Computed values

orthorhombic HfZrN2 [Pmma]
functional: PBEsol
DOS within ~0.2 eV of EF: 0.265 states/eV per atom
shear modulus (VRH average): 164.4 GPa
E_Hill: 410.5 GPa
ν_VRH: 0.248
polycrystalline longitudinal sound velocity: 6.789 km s⁻¹
transverse elastic wave velocity in the polycrystal: 3.928 km s⁻¹

In4SiGe3O14 [P1]
functional: PBEsol
bulk elastic modulus: 129 GPa

tetragonal LiKTe [P4/nmm]
functional: LC-ωPBE
theoretical lowest direct band-gap energy E_dir: 7.842 eV

monoclinic Be2Cs2Br5Cl [Cm]
functional: EV93
hole effective mass (harmonic mean over directions): 2.058 m₀

monoclinic Ba4TeSI2 [P2/m]
functional: r2SCAN
volume per atom: 40.6 Å³/atom

AgAlO2 [P63/mmc], +2.25% shear strain between [11-20] and [0001]
functional: OFR2
E_strain: 0.325 meV atom⁻¹
shear stress τ: 0.398 GPa

monoclinic NaHS [P21/m]
functional: PBEsol
lowest optical phonon frequency at Γ (imaginary shown as negative): 75.02 1/cm
mean electronic dielectric constant ε∞: 3.502
orientationally averaged refractive index in the long-wavelength limit: 1.871

cubic GaZnSc2 [Fm-3m]
functional: r2SCAN
volume per atom: 18.5 Å³/atom

In2Al3As3P2 [R3m], +1% biaxial strain in the (0001) plane, other dimensions held
functional: HSE06
theoretical energy band gap: 2.06 eV

NaHgSbTe4 [I-4]
functional: HSE06
theoretical energy band gap: 1.60 eV

Pb2Ge2STe3 [R3m]
functional: r2SCAN+rVV10
volume per atom: 28.8 Å³/atom

monoclinic Ba4ClF7 [Pm]
functional: PBEsol
theoretical energy band gap: 6.02 eV

cubic Re2VNb [Fm-3m]
functional: r2SCAN
remark: doubtful: two programs disagree under PBEsol
total EPC strength λ: 0.186

orthorhombic GaInS3 [Cmc21], -1% axial strain in the [100] direction
functional: r2SCAN+D3(BJ)
E_strain: 0.730 meV atom⁻¹
σ_uniaxial (tensile > 0): -1.056 GPa

monoclinic CdCa4SrSe6 [C2/m], biaxial ε∥ = -2.4%, (010) plane
functional: mBEEF
volume per atom: 26.3 Å³/atom

tetragonal Al2InPAs2 [I-4m2]
functional: MS2
ΔEf: -0.50 eV per atom

FeNiSb [P-62m]
functional: PBEsol+SOC
remark: not the ground state
net magnetization: 0.77 μB per atom
lab value: FeNiSb (C1_b half-Heusler, F-43m): saturation moment per atom = 0.787 μB

C2BrNO [P-1], at 1.5 GPa
functional: SevenNet-l3i5+D3(BJ) (machine-learned potential)
volume per atom: 17.4 Å³/atom

tetragonal CuAgPt2 [P4mm]
functional: r2SCAN-L
ΔEf: -0.04 eV per atom

monoclinic Nb2Ba2O7 [C2/m], -3% axial strain in the [010] direction
functional: DD-RSH-CAM
theoretical lowest direct band-gap energy E_dir: 7.692 eV

tetragonal AlGa2Ta [I-4m2]
functional: HSE06
second-order elastic constant C33: 302.3 GPa
second-order elastic constant C44: 97.67 GPa
ν_VRH: 0.206
polycrystalline longitudinal sound velocity: 5.564 km s⁻¹
transverse elastic wave velocity in the polycrystal: 3.386 km s⁻¹
Debye temperature from elastic constants: 445.4 K

triclinic SnAu4Ge3As4 [P1]
functional: HSE06
theoretical energy band gap: 0.39 eV

Y2LaSi6 [P6/mmm], on the lattice of Ca2LaSi6
functional: AM05+SOC
remark: doubtful
DOS within ~0.2 eV of EF: 0.564 states/eV per atom

alpha-Ti [P63/mmc], -2.4% axial strain in the [1-100] direction
functional: LDA
DOS within ~0.2 eV of EF: 1.169 states/eV per atom
avg. Fermi velocity vF: 2.660 10⁵ m/s
unscreened plasma energy averaged over polarisation directions: 4.120 eV
orientation-averaged ρλ product: 10.04 10⁻¹⁶ Ω m²
E_strain: 3.911 meV atom⁻¹
σ_uniaxial (tensile > 0): -2.908 GPa
lab value: unstrained Ti (P63/mmc): plasma energy = 2.52 eV (Drude fit by eye to infrared optical constants)